Computed values

[PBEsol+D3] 2H-tin disulfide, +1% strain applied along the [11̄00] axis: frequency of the lowest Γ-point optical mode (negative values denote imaginary frequencies) = 207.2 1/cm
[PBE] HgTe (P3221), +2% biaxial strain in the (0001) plane: hole eff. mass (directional harmonic avg.) = 0.756 m_e, E_strain = 1.056 meV per atom, mean in-plane stress σ∥ (positive = tensile) = 0.244 GPa; vs experiment: unstrained HgTe (F-43m): hole mass = 0.42 m_e (from low-temperature measurements)
[PBE] N₅Nb₃Zr₂ (R3̄m): density of electronic states g(E) within roughly 0.2 eV on either side of the Fermi level = 0.443 states/eV per atom
[PET-MAD-S 1.6 (machine-learned potential)] F₃LiMg (Cmcm) (remark: without LO-TO splitting): highest phonon wavenumber at q = 0 (without LO–TO splitting) = 539 1/cm
[PET-MAD-S 1.6 (machine-learned potential)] HfO₄W (P2₁): VRH shear modulus G = 87.71 GPa, Young's modulus (Voigt–Reuss–Hill average) = 229.8 GPa, Poisson's ratio (Voigt–Reuss–Hill average) = 0.310, vL (polycrystal) = 5.415 km/s, vt (polycrystal) = 2.842 km/s, Debye temperature from elastic constants = 427.2 K
[LAK] CoFe₂Ni (Pmmm): density of electronic states g(E) within roughly 0.2 eV on either side of the Fermi level = 0.785 states/eV per atom, mean magnitude of the group velocity on the Fermi surface = 3.498 10⁵ m/s, degree of spin polarisation around EF = -68.55 %, largest atomic spin magnetic moment = 2.897 μB
[LDA] HfZr3O8 (C2/m) (remark: doubtful): hole eff. mass (directional harmonic avg.) = 0.701 m_e
[PBE] Ni2RuCuAl2 (P-4m2), at 10 GPa: calculated energy band gap = 0.00 eV
[PBEsol] HfNbO₈Ti₂ (Cm) (remark: doubtful): density of electronic states g(E) within roughly 0.4 eV on either side of the Fermi level = 0.346 states/eV per atom
[MACE-MPA-0 (machine-learned potential)] AlGa₂O₆Sc (R3) (remark: without LO-TO splitting): highest phonon wavenumber at q = 0 (without LO–TO splitting) = 656 1/cm
[LDA] GaSbTi₆ (P6̄m2) (remark: doubtful: it includes the strain energy of another functional's geometry): enthalpy of formation = -0.36 eV per atom
[PBE] hexagonal GaInO₃ (P6₃/mmc), +1% strain applied along the [0001] axis: mean atomic volume = 12.2 Å3/atom; vs experiment: unstrained GaInO3 (P63/mmc): volume = 11.42 Å³/atom (diffraction)
[CHGNet 0.3.0 (machine-learned potential)] ordered K₀.₅Na₀.₅F (R3̄m), strained +6.75% in shear between [112̄0] and [0001]: E_strain = 4.498 meV per atom, σ_shear = 1.281 GPa
[PBEsol] ilmenite-type zinc metastannate (R3̄): mean atomic volume = 11.5 Å3/atom
[r2SCAN] D023-Ga₃Zr (I4/mmm): mean atomic volume = 17.0 Å3/atom
[PBE+D3(BJ)] bismuth selenochloride (Pnma): ρ_calc = 6.538 g/cc, average nearest-neighbor distance ⟨dNN⟩ = 2.839 Å, a-axis lattice constant = 7.036 Å, b lattice parameter = 4.003 Å, c-axis lattice parameter = 11.66 Å, avg. NN distance at the Se site (3 neighbors) = 2.814 Å